Compound; Symmetry; Case; Theory; Result; expt.
Pt2AlP; Pmn2_1, No. 31; -; r²SCAN; volume 15.4 Å³/atom; -
Ba3SnN; Pnma, No. 62; -; r2SCAN+rVV10; "spin polarisation of the current, negative for the minority spin 0.0 %; root-mean-square Fermi velocity 4.95 10⁵ m/s; lowest plasma frequency of any direction 0.35 eV; resistivity times mean free path 69.2 10⁻¹⁶ Ω m²; resistivity times mean free path, along the best axis 25.1 10⁻¹⁶ Ω m²; resistivity times mean free path, along the worst axis 861.4 10⁻¹⁶ Ω m²"; -
Sr2LuBiO6; P21/c; -; r²SCAN; "share of the lattice thermal conductivity that is tunnelling between modes at 300 K by the Boltzmann equation in r2SCAN 11 %; share of the heat-carrying phonons' scattering that is by four-phonon collisions at 300 K by the Boltzmann equation in r2SCAN 10 %"; -
LiPd4H4; I4/m, No. 87; -; r²SCAN; energy of formation -0.21 eV/atom; -
Ga2TaN2; P6_3/mmc, No. 194; -; r2SCAN+rVV10; "share of sunlight that a flat surface absorbs 35 %; plasmonic quality −ε1/ε2 at 633 nm 0.91; reflectance at 633 nm 68 %; transmittance of daylight through a film 10 nm thick 44 %; contrast of the reflectance between polarisations at 633 nm 25 points"; -
ThPd2Ge2; I4/mmm, No. 139; -; GGA-PBEsol; "ratio of the highest to the lowest resistivity by direction 2.43; phonon-limited resistivity at 300 K along the best direction 13.42 μΩ cm; resistivity at 300 K of a square wire 8 nm wide 22.0 μΩ cm; Drude lifetime of the electrons at 300 K 9.2 fs; plasma energy in PBEsol 4.90 eV; phonon-limited resistivity at 77 K by Ziman's formula 4.55 μΩ cm"; -
CaLuO(BO3); P2_1/m, No. 11; -; r²SCAN; volume 12.7 Å³/atom; -
SrGeS2; P21/c; -; r2SCAN+rVV10; net moment 0.00 μB/atom; -
BaAu2As4; I4/mmm; no spin; r²SCAN; calculated band gap 0.00 eV; -
RbAg7S4; P4/n; -; r²SCAN; "density 6.25 g/cm³; energy above competing phases 18 meV/atom; cohesive energy 3.04 eV/atom"; -
BaFeCoAs2; I-4m2, No. 119; -; r²SCAN; volume 20.8 Å³/atom; -
SmAuAs2; P4/nmm, No. 129; -; r2SCAN+rVV10; energy of formation -0.88 eV/atom; -
ordered BiI0.5Cl0.5; C2/m, No. 12; -; r2SCAN+rVV10; calculated band gap 0.74 eV; -
Y3Sc4Pb3C2; I4/mmm; -; r²SCAN; "density 6.79 g/cm³; energy above competing phases 10 meV/atom; states at Fermi level 0.42 per eV per atom"; -
NaAl(TeO3)F2; P2_1/c, No. 14; -; HSE; calculated least direct gap 5.05 eV; -
Bi3SIBr2; C2/m, No. 12; -; r2SCAN+rVV10; volume 34.3 Å³/atom; -
CsLiTlAsO4; Cmc2_1, No. 36; -; r2SCAN+rVV10; net moment 0.00 μB/atom; -
ordered Cd0.25Zn0.75S; P-43m, No. 215; -; r²SCAN; net moment 0.00 μB/atom; -
Cs2UO4; I4/mmm, No. 139; -; r²SCAN; net moment 0.00 μB/atom; -
CaSn; P4/mmm, No. 123; -; r2SCAN, from the optical spectrum; plasma energy of the free electrons 6.05 eV; -
Li2ZnSiO4; I-42m, No. 121; -; r²SCAN; calculated band gap 4.39 eV; -
příbramite (CuSbSe2); -; -; r2SCAN+D4; "holes' least distance to the next band, among the states near their edge 0.29 eV; hole mass in the lightest direction 0.24 mₑ; hole mass in the heaviest direction 1.04 mₑ; holes' distance to the next band at their edge 0.43 eV"; -
high-temperature monoclinic BiPO4; -; -; G0W0 with spin-orbit coupling; calculated band gap 5.49 eV; band gap = 4.54 eV (powder, diffuse reflectance)
ScAl3N4; Pmn21; -; HSE; calculated band gap 5.06 eV; -